{"compound": "ZnY3N", "space_group": "Pmmm", "method": "HSE06 hybrid DFT", "mean atomic volume [Å3/atom]": 21.9}
{"compound": "TaPt2Se2S3Te", "space_group": "Cm", "method": "BEEF-vdW", "mean atomic volume [Å3/atom]": 23.2}
{"compound": "CaYAgIn", "space_group": "F-43m", "method": "PET-MAD-S 1.6 (machine-learned potential)", "mean atomic volume [Å3/atom]": 25.8}
{"compound": "AlGa3GeO8", "space_group": "Cm", "method": "DFT (PBEsol)", "mean atomic volume [Å3/atom]": 10.6}
{"compound": "Cd3ZnS3Te", "space_group": "Pm", "system": "-1% biaxial strain in the (010) plane", "method": "DFT (PBEsol)", "mean atomic volume [Å3/atom]": 25.2}
{"compound": "BaMgIn3", "space_group": "I-4m2", "method": "HISS", "mean atomic volume [Å3/atom]": 29.3}
{"compound": "Ba2Al7Si", "space_group": "P-4m2", "method": "r2SCAN meta-GGA", "mean atomic volume [Å3/atom]": 23.3}
{"compound": "Zr2PtPdGa2", "space_group": "P-6m2", "method": "PET-OMAD-S (machine-learned potential)", "mean atomic volume [Å3/atom]": 16.7}
{"compound": "BaSrCrTaO6", "space_group": "F-43m", "system": "at 2 GPa", "method": "HSE12", "remark": "not the ground state", "mean atomic volume [Å3/atom]": 12.4}
{"compound": "A15 Mo3Sn", "system": "-3% biaxial strain in the (001) plane", "method": "DFT (PBEsol)", "mean atomic volume [Å3/atom]": 15.6}
{"compound": "MgGa2Se4", "space_group": "I-42m", "method": "DFT (PBEsol)", "mean atomic volume [Å3/atom]": 24.7}
{"compound": "Ba2GaO3Cl", "space_group": "P4/nmm", "method": "DFT (PBEsol)", "mean atomic volume [Å3/atom]": 17.3}
{"compound": "PbHfO3", "space_group": "C2/m", "experiment": "PbHfO3 (Pbam): volume 13.97 Å³/atom (diffraction)", "method": "HSE06 hybrid DFT", "mean atomic volume [Å3/atom]": 15.3}
{"compound": "ordered GaAs0.8Sb0.2", "space_group": "R3m", "method": "GFN1-xTB (tight binding)", "mean atomic volume [Å3/atom]": 25.1}
{"compound": "Sc2Bi3Sb3S12", "space_group": "R3", "method": "SOGGA", "mean atomic volume [Å3/atom]": 24.9}
{"compound": "Cs2PtC2", "space_group": "P-3m1", "experiment": "volume 28.71 Å³/atom (diffraction)", "method": "HSE06 hybrid DFT", "mean atomic volume [Å3/atom]": 29.6}
{"compound": "Nb3CuN", "space_group": "Pm-3m", "method": "rMS-RPBEl", "mean atomic volume [Å3/atom]": 14.7}
{"compound": "ScGaS3", "space_group": "P21/m", "method": "rVV10", "mean atomic volume [Å3/atom]": 23.1}
{"compound": "Sc6CuAuIn4", "space_group": "I4/mmm", "system": "+1.5% biaxial strain in the (001) plane", "method": "r2SCAN meta-GGA", "mean atomic volume [Å3/atom]": 21.2}
{"compound": "YWO4", "space_group": "C2/c", "method": "DFT (PBEsol)", "mean atomic volume [Å3/atom]": 11.9}
{"compound": "2H-MoTe2", "system": "-1% biaxial strain in the (0001) plane", "experiment": "unstrained MoTe2 (P63/mmc): volume 24.96 Å³/atom (diffraction)", "method": "r2SCAN+rVV10", "mean atomic volume [Å3/atom]": 25.4}
{"compound": "CaCdO2", "space_group": "Pnma", "method": "MACE-MPA-0 (machine-learned potential)", "mean atomic volume [Å3/atom]": 14.2}
{"compound": "hexagonal NbB2", "system": "-0.8% biaxial strain in the (10-10) plane", "method": "r2SCAN meta-GGA", "mean atomic volume [Å3/atom]": 9.1}
{"compound": "RuPt2", "space_group": "Immm", "method": "DFT (PBEsol)", "mean atomic volume [Å3/atom]": 14.4}